DFT results

Calculations on KLaSn2O6 (space group #121) (biaxially strained by -2.25% in the (001) plane) with GGA-PBEsol yield a computed smallest direct gap of 1.993 eV.
With MS2, we obtain for SnPbSi3Ge5 (space group #1) a computed smallest direct gap of 0.831 eV.
With GFN1-xTB (tight binding), we obtain for B4NP3 (space group Pmm2) a computed smallest direct gap of 2.094 eV.
Calculations on BaSrTi2O6 (space group #225) (biaxially strained by +1.5% in the (111) plane) with GGA-PBEsol yield a computed smallest direct gap of 1.685 eV. Experiment gives BaSrTi2O6 (alloy, Pm-3m) a smallest direct gap of 3.96 eV (film, optical transmittance).
Calculations on Y2Al3N5 (space group #166) (in the unit cell of Y2Sc3N5) with GGA-PBEsol yield a computed smallest direct gap of 1.791 eV.
With PBE0, we obtain for Cd2SSe (space group #8) (biaxially strained by -1% in the (100) plane) a computed smallest direct gap of 2.360 eV.
With GGA-PBE, we obtain for GeSnO2 (space group #74) a computed smallest direct gap of 2.063 eV.
Calculations on an isolated sheet of GeS with HSE06@PBE yield a computed smallest direct gap of 1.959 eV.
Calculations on TiWO5 (space group #107) (in the unit cell of NbWO5) with GGA-PBE yield a computed smallest direct gap of 0.712 eV.
With HSE, we obtain for ZrS2 (space group #137) a computed smallest direct gap of 1.683 eV.
Calculations on TiSi2C3 (space group #119) (biaxially strained by -2% in the (001) plane) with r²SCAN yield a computed smallest direct gap of 1.081 eV.
With WC, we obtain for w-BN (space group P63mc) a computed smallest direct gap of 8.167 eV. Experimentally, BN (hexagonal (h-BN), P63/mmc) has a smallest direct gap of 6.45 eV (film, doped, 300 K, photocurrent excitation spectroscopy).